Computed values

Formula, Symmetry, Case, measured, Functional, Volume [Å³ per atom]
HgLa3O2, Immm, -, -, r²SCAN, 23.5
bytízite (Cu3SbSe3), -, -, volume = 20.70 Å³/atom (diffraction), r²SCANh, 20.8
B-Ta2O5, C2/c, -, Ta2O5 (Pmmm): volume = 12.73 Å³/atom (diffraction), r²SCAN+rVV10, 11.8
Mg3ZnS4, P-43m, -, -, r²SCAN, 21.9
O24Sb15Y, Pm, -, -, r²SCAN, 18.1
Al4Ge2La2Rh, I4/mmm, no spin, -, r²SCAN, 20.9
Ba3CdGa, Cmcm, -, -, r²SCAN+rVV10, 42.6
As8Cd7MoSb8Sn8, P1, -, -, r²SCAN+rVV10, 30.8
PrO(NO3), Pcca, -, -, r²SCAN+D4, 12.6
orthorhombic perovskite BaO3Pu, -, -, volume = 16.84 Å³/atom (diffraction), r²SCAN, 16.9
Ba2La2Se5, Cmce, -, -, r²SCAN, 30.7
MgHf2Ni9, R-3m, -, -, r²SCAN, 12.4
Pt2Y3Zn3, Cmcm, -, -, r²SCAN, 20.6
KNa2, Fd-3m, -, KNa2 (P63/mmc): volume = 49.76 Å³/atom (diffraction), r²SCAN+rVV10, 48.5
SiC3P4O12N8H20, P1, -, -, HSE06+D3, 9.6
rosiaite-type O6Sb2Sr, -, -, "volume = 14.35 Å³/atom (294 K, diffraction)", r²SCAN, 14.6